Simulation summary

PBE predicts that the (0001) surface plane of GaAlO3 (No. 148) (t_film = 4.4 Å) has an electron affinity (EA) of 3.01 eV. PBE+D3(BJ) predicts that a C_P center (site 4 of 4) in ordered Ga0.875Al0.125P (No. 115) (x_C = 12.5%) has a computed largest gap near E_F of 1.111 eV and a computed E_gap (HOMO-LUMO) of 0.000 eV. r2SCAN predicts that a neutral In_Ga center in InGaO3 II (supercell size: 30 atoms, reference: pure elements) (remark: doubtful: it includes the strain energy of another functional's geometry) has a formation enthalpy of 1.12 eV. r2SCAN predicts that a N_C center in Zr3C2 (No. 167) (x_N = 6.25%) has a density of states N(E) averaged over approximately E_F ± 0.4 eV of 0.574 states/eV per atom. PBEsol+D3(BJ) predicts that purple plague (AuAl2) (Fm-3m) has a density of states N(E) averaged over approximately E_F ± 0.4 eV of 0.302 states/eV per atom. PBE predicts that a Ge_Al center in BaAl2TiO6 (No. 148) (substitution level 1/8) has a total spin magnetic moment of the cell of 0.999 μB and a maximum site-projected spin moment of 0.266 μB. Stillinger-Weber (force field) gives HgZnSSe (No. 156) a V/N of 24.0 A^3/atom. PBEsol predicts that the (11-20) surface of wurtzite GaP (P63mc) (3.9 Å film) has a computed min. direct gap of 2.039 eV. Experimentally, GaP (P63mc) has a band gap of 2.19 eV (nanostructure, film, 10 K, photoluminescence excitation). LDA gives the (100) surface plane of ordered Si1.5Ge0.5C (No. 5) (t_film = 15.2 Å) an electron affinity (EA) of 4.94 eV. PBE predicts that the (110) surface plane of monoclinic CoGe (t_film = 7.1 Å) has an average nearest-neighbor distance of 2.355 Å, a z_max − z_min of the slab's atomic positions of 6.525 Å and a min. internuclear distance of 2.333 Å. PBEsol gives a neutral V_Si center (next to 4 Pt, 3 Si and 3 Zr) in ZrPtSi2 (No. 31) (supercell of 32 atoms) an average nearest-neighbor outward relaxation at the defect site of -0.016 Å and a largest host-atom relaxation distance of 0.214 Å. PET-MAD-S 1.6+D3(BJ) (machine-learned potential) predicts that PtPdTe4 (P21/c) has a formation energy of -0.28 eV per atom. LDA predicts that a two-dimensional (2D) nanosheet of PdTa2S3Se3 (No. 8) (layer number N = 1) has a density of states N(E) averaged over approximately E_F ± 0.2 eV of 0.148 states/eV per atom. r2SCAN gives Al2TaNbO8 (No. 8) an electron effective mass of 2.79 mₑ. PBEsol gives Nb7W (No. 229) a theoretical density of 10.07 g/cc, an average nearest-neighbor distance of 2.816 Å, an a of 6.504 Å, a mean interatomic distance between niobium and its 8 nearest neighbouring atoms of 2.816 Å and a mean interatomic distance between tungsten and its 8 nearest neighbouring atoms of 2.816 Å. PBEsol predicts that the (11-20) surface plane of Pb3C2Ge (No. 156) (t_film = 6.0 Å) has an electron work function of 3.63 eV.